Calculated properties

Task: estimate the DFT (PBE) result for LiBC (P63/mmc) (remark: without LO-TO splitting).
Answer: maximum zone-center phonon frequency (no LO-TO splitting) 1165 cm^-1
Experiment gives LiBC (P63/mmc) a highest zone-centre phonon of 1167 cm⁻¹ (hexagonal, alternating B-C layers, single crystal, polarized Raman backscattering).

Task: estimate the Stillinger-Weber (force field) result for wurtzite zinc(II) sulfide (+2.4% [11-20] uniaxial strain, lateral dimensions fixed) (remark: without LO-TO splitting).
Answer: maximum zone-center phonon frequency (no LO-TO splitting) 463 cm^-1
In the lab, unstrained ZnS (F-43m) shows a highest zone-centre phonon of 277 cm⁻¹ (Raman scattering at room temperature).

Q: What does DFT (PBE) give for CaI$_4$Li$_2$ (P-42m, no. 111) (remark: without LO-TO splitting)?
A: The maximum zone-center phonon frequency (no LO-TO splitting) is 289 cm^-1.

Task: estimate the DFT-LDA result for fluorite-type silicon dioxide (remark: without LO-TO splitting).
Answer: maximum zone-center phonon frequency (no LO-TO splitting) 616 cm^-1
In the lab, SiO2 (rutile (stishovite), P42/mnm) shows a highest zone-centre phonon of 967 cm⁻¹ (Raman scattering).

Task: estimate the DFT (PBEsol) result for InP$_2$Ti (P4/mmm, no. 123) (remark: without LO-TO splitting).
Answer: maximum zone-center phonon frequency (no LO-TO splitting) 312 cm^-1

Q: What does SevenNet-0 (machine-learned potential) give for AlCu$_2$InO$_4$ (P2/m, no. 10) (remark: without LO-TO splitting)?
A: The maximum zone-center phonon frequency (no LO-TO splitting) is 670 cm^-1.

Q: What does DFT (PBEsol) give for Be (P63/mmc) (+1.6% biaxial strain in the (0001) plane) (remark: without LO-TO splitting)?
A: The maximum zone-center phonon frequency (no LO-TO splitting) is 694 cm^-1.

Task: estimate the PET-OMat-S (machine-learned potential) result for Cd$_2$S$_2$SeZn (I-4m2, no. 119) ((001) biaxial strain, ε = -0.5%) (remark: without LO-TO splitting).
Answer: maximum zone-center phonon frequency (no LO-TO splitting) 283 cm^-1

Task: estimate the DFT (PBEsol) result for Ga$_2$InP$_3$ (P3m1, no. 156) (remark: without LO-TO splitting).
Answer: maximum zone-center phonon frequency (no LO-TO splitting) 369 cm^-1

Q: What does PET-MAD-S 1.6 (machine-learned potential) give for ClCs$_4$P (P-6m2, no. 187) (remark: without LO-TO splitting)?
A: The maximum zone-center phonon frequency (no LO-TO splitting) is 148 cm^-1.

Task: estimate the GFN1-xTB (tight binding) result for MoSSe (P-6m2, no. 187) (+6.75% shear deformation between [11-20] and [1-100]) (remark: without LO-TO splitting).
Answer: maximum zone-center phonon frequency (no LO-TO splitting) 390 cm^-1
Experimentally, MoSSe (Janus 2H-type monolayer, P3m1) has a highest zone-centre phonon of 441 cm⁻¹ (monolayer, 298 K, Raman).

Q: What does MEAM (force field) give for B2 cobalt monoaluminide (at a pressure of 3 GPa) (remark: without LO-TO splitting)?
A: The maximum zone-center phonon frequency (no LO-TO splitting) is 307 cm^-1.